Simulation summary

Within GGA-PBEsol, CsSbO2 (space group C2/c) is found to have a lattice parameter a of 8.084 Å, a b lattice parameter of 9.813 Å, a lattice parameter c of 5.586 Å, a density ρ of 5.082 g/cc, an average distance from each atom to its closest neighbor of 2.230 Å and a β angle of the conventional unit cell of 122.3 deg. When it is measured, a = 8.102, b = 9.772, c = 5.576 Å (single crystal, 293 K, single-crystal X-ray diffraction, on the paper's own axes).
Mg2CdZnO4 (space group P3m1) was studied in GGA-PBEsol, where its lattice parameter a equals 3.323 Å and its lattice parameter c equals 10.75 Å.
Within GGA-PBE, the Co_Si defect (next to 4 Ge) in ordered Si₀.₅Ge₀.₅ (space group Amm2, orthorhombic) (biaxially strained by -1.2% in the (100) plane ({110} in cubic notation), substituted fraction 1/16) is found to have a lattice parameter a of 3.995 Å, a b lattice parameter of 7.839 Å, a lattice parameter c of 11.08 Å, a mean dopant–neighbour distance over the 4 closest atoms of 2.296 Å and a relative variation of the volume per atom of -0.067 %.
ordered CsCl₀.₅Br₀.₅ (space group P4/mmm, tetragonal) was studied in GGA-PBE, where its lattice parameter a equals 5.118 Å, its lattice parameter c equals 7.238 Å, its density ρ equals 3.339 g/cc, its average distance from each atom to its closest neighbor equals 3.619 Å and its average distance from Cs to its 6 nearest neighbors equals 3.619 Å.
As substituting for S (next to 4 Y) in KY2CuS4 (space group Cmcm) (1 in 16) was studied in GGA-PBEsol, where its lattice parameter a equals 3.913 Å, its b lattice parameter equals 13.38 Å, its lattice parameter c equals 13.54 Å, its mean dopant–neighbour distance over the 4 closest atoms equals 2.830 Å and its relative variation of the volume per atom equals 0.962 %.
Within GGA-PBEsol, InGa₂AlP₄ (space group P4̄m2, tetragonal) is found to have a lattice parameter a of 3.923 Å and a lattice parameter c of 11.14 Å.
The N_C defect (next to 3 Si and 1 Sn) in GeSi₃C₃Sn (space group P3m1, trigonal) (doped with 8.33% nitrogen) was studied in r²SCAN, where its lattice parameter a equals 3.389 Å, its lattice parameter c equals 11.37 Å, its mean dopant–neighbour distance over the 4 closest atoms equals 2.109 Å and its relative variation of the volume per atom equals 0.291 %.
Within r²SCAN, ordered TaSi₀.₅Ge₀.₅ (space group Pmm2, orthorhombic) is found to have a lattice parameter a of 3.245 Å, a b lattice parameter of 4.022 Å and a lattice parameter c of 5.001 Å.
Within GGA-PBEsol, CdZnSSe (space group P3m1, trigonal) is found to have a lattice parameter a of 4.047 Å, a lattice parameter c of 6.649 Å, a density ρ of 5.085 g/cc, an average distance from each atom to its closest neighbor of 2.402 Å and a smallest interatomic separation of 2.316 Å.
The W_Ti defect in Ta₂TiMoC₂ (space group P3m1, trigonal) (substitution level 1/4) was studied in r²SCAN, where its lattice parameter a equals 3.080 Å, its lattice parameter c equals 9.648 Å, its mean dopant–neighbour distance over the 3 closest atoms equals 2.121 Å and its relative variation of the volume per atom equals -0.295 %.
K₄HgPAs (space group Cm, monoclinic) was studied in GGA-PBEsol, where its lattice parameter a equals 9.805 Å, its b lattice parameter equals 5.661 Å, its lattice parameter c equals 9.671 Å, its density ρ equals 3.042 g/cc, its average distance from each atom to its closest neighbor equals 2.928 Å and its average distance from Hg to its 2 nearest neighbors equals 2.437 Å.
ordered Zr₀.₅Ti₀.₅Si₂ (space group Amm2, orthorhombic) was studied in GGA-PBEsol, where its lattice parameter a equals 3.604 Å, its b lattice parameter equals 3.593 Å and its lattice parameter c equals 14.02 Å.